Simulation summary

formula  symmetry  case  functional  remark  result  experiment
strontium gallate  P21/m  in the SrIn2O4 lattice  PBEsol  -  lowest q = 0 optical phonon frequency ν_opt (minus sign if imaginary) -149.7 cm-1; direction-averaged optical dielectric constant 4.205; long-wavelength index of refraction (isotropic average) 2.050  -
WVSe3Te  P3m1  -  HSE06+D3(BJ)  -  theoretical band gap Eg 0.00 eV  -
Hf2PbSiO8  Cmm2  -  BEEF-vdW  -  θD from elastic constants 491.2 K  -
ordered FrBr0.75I0.25  Cmmm  -  r2SCAN  -  electron effective mass m* 0.34 m_0  -
CdHg2Se2Te  Cmc21  -  PET-OMAD-S+D3(BJ) (machine-learned potential)  -  ΔHf -0.19 eV per atom  -
BaMgZn2Ge2  C2/m  -  r²SCAN+D3(BJ)-ATM  -  DOS within ~0.4 eV of EF 0.175 states/eV per atom  -
Al3NPAs  Imm2  -  r2SCAN  -  volume 17.1 Å³/atom  -
CdPbAs2  P-4m2  -  LAK  -  DOS within ~0.2 eV of EF 0.123 states/eV per atom  -
Rb2Sn2PSb  P3m1  -  MACE-MPA-0 (machine-learned potential)  -  lowest q = 0 optical phonon frequency ν_opt (minus sign if imaginary) 33.74 cm-1  -
CsRbPb2F6  Pm  -  r2SCAN  -  θD from elastic constants 114.6 K  -
GaZrCN  R3m  -  OFR2  -  electron effective mass m* 0.45 m_0  -
Ba2HfS2Se2  I4/mmm  (001) in-plane biaxial strain of -1.2%  SG4  without LO-TO splitting  top zone-centre optical mode 391 cm-1  -
BaCaTiSnO6  F-43m  -  mBEEF  doubtful  hole effective mass (harmonic mean over directions) 1.188 m_0  -
ZrTiS4Br3Cl  P1  -  rVV10  -  hole effective mass (harmonic mean over directions) 1.656 m_0; arithmetic mean of the Voigt and Reuss shear moduli 13.83 GPa; E_Hill 35.06 GPa; highest Γ-point phonon frequency of the simulation cell 534.4 cm-1; E_mix (ref. Zr2S4Br3Cl and Ti2S4Br3Cl, both P1) 4.418 meV per atom; νH 0.268  -
B4P3Sb  P3m1  +1% strain along the [1-100] axis, no transverse cell relaxation  PET-OMat-S (machine-learned potential)  -  lowest q = 0 optical phonon frequency ν_opt (minus sign if imaginary) 99.97 cm-1  -
bismuth dioxide  C2/c  -2.4% strain along the [100] axis, no transverse cell relaxation  PBEsol  -  lowest q = 0 optical phonon frequency ν_opt (minus sign if imaginary) 56.82 cm-1  -
Na2HgTe  Fm-3m  -  PBEsol  -  theoretical band gap Eg 0.65 eV  -
ZnCdSSe  Pmc21  -  GW (G0W0@r²SCAN)  -  theoretical band gap Eg 2.41 eV  Cd0.5Zn0.5S0.5Se0.5 (wurtzite, P63mc): band gap = 2.45 eV (film, 300 K, optical transmission)
Pb3Si5  Cm  -  PBEsol  -  θD from elastic constants 247.8 K  -
CdZn3Se2Te2  Cm  -  PBEsol  -  volume 26.5 Å³/atom  -
Ga3AlSb2As2  Pmm2  -  HSE06  -  theoretical band gap Eg 0.79 eV  -
Sc3Se2S  Immm  -  rSCAN  -  DOS within ~0.2 eV of EF 0.512 states/eV per atom  -
In2Al5P7  R3m  -  PET-MAD-S 1.6 (machine-learned potential)  -  incompressibility 75 GPa  -
titanium carbide  I4/mmm  -  MACE-MPA-0 (machine-learned potential)  -  volume 10.2 Å³/atom  TiC (Fm-3m): volume = 10.13 Å³/atom (diffraction)
ZrAgGa2  P4/mmm  -  r2SCAN  -  volume 17.5 Å³/atom  -
LaZrTaO6  P-31c  in the LaTiTaO6 lattice  r2SCAN  -  static k value 21.4  -
MgTaCu2  Fm-3m  -  LDA  -  volume 13.9 Å³/atom  -
RuCuAl  P-3m1  -  PBEsol  -  volume 12.7 Å³/atom  -
Lu2PtAl3  R-3m  on the lattice of La2PtAl3  BEEF-vdW  -  DOS within ~0.2 eV of EF 0.602 states/eV per atom  -
ordered Si0.5Sn0.5  Imm2  -  SCAN+rVV10  -  volume 28.3 Å³/atom  -
CoNiCuAl2  P3m1  -  vdW-DF-cx  -  ΔHf -0.27 eV per atom  -
Pb3STe2  Imm2  in the Hg3STe2 lattice  r2SCAN  -  mean nearest-neighbour distance 2.810 angstrom; mean distance between the lead site and the 4 closest atoms 2.915 angstrom  -